{"formula": "MoSe2", "case": "two-dimensional crystal", "xc": "GFN1-xTB (tight binding)", "theoretical minimum vertical band gap [eV]": 1.303}
{"formula": "cubic SrTiO3", "sg": "Pm-3m", "case": "+3% uniaxial strain along [111]", "xc": "PW91", "theoretical minimum vertical band gap [eV]": 2.040, "measured": "unstrained SrTiO3 (Pm-3m): smallest direct gap 3.85 eV (spectroscopic ellipsometry at room temperature)"}
{"formula": "CdTaVO6", "sg": "P-1", "case": "P-1 configuration, 33% heteroatomic pairs", "xc": "HSEsol", "theoretical energy band gap [eV]": 3.96}
{"formula": "Co6TiSiGe5", "sg": "P6mm", "case": "uniaxially strained by +1.5% along [0001], zero transverse strain", "xc": "PBEsol", "density of electronic states g(E) within roughly 0.4 eV on either side of the Fermi level [states/eV per atom]": 0.807, "spin polarization around the Fermi energy [%]": -0.60, "highest spin magnetic moment among all atomic sites [Bohr magnetons]": 0.230, "strain energy [meV atom⁻¹]": 3.418, "uniaxial stress (tension positive) [GPa]": 6.092}